DFT results

[r²SCAN] ZrV2O7 (space group Pa-3): net magnetic moment = 0.00 μB/atom
[r²SCAN] WReSiB (space group I4_1/amd, #141): volume = 11.8 Å³/atom
[r²SCAN] Ni2Ta9S6 (space group P-62m, #189): volume = 17.8 Å³/atom
[DFT-LDA] Cs2Pd4In3 (space group P-3m1, #164): density = 6.82 g/cm³, states at Fermi level = 0.49 per eV per atom
[VASP (HSE06 on PBE+U geometries)] Ba defect in Ga21In15N36 (layer thickness 10 nm): level above the valence edge = 1.071 eV, barrier to electron capture = 0.0424 eV, log10 of the SRH lifetime = -9.55 s, internal quantum efficiency at 1000 A/cm² = 0.644 %
[HSE06+D3] Tl3AsTeS2 (space group P2_12_12_1, #19): formation energy = -0.28 eV/atom
[PET-MAD corrected by r²SCAN+rVV10, by classical dynamics] Cs2Ag3TeBr3 (space group P2_1, #4), temperature: 800: mean linear thermal expansion from 300 K to 800 K in dynamics under a potential corrected by DFT = 48.3 10⁻⁶/K
[HSE] cotunnite (PbCl2) (space group Pnma): computed band gap = 3.97 eV; vs expt.: band gap 4.86 eV (probably a direct gap, at an unstated temperature, from optical spectra, on microcrystals embedded in NaCl)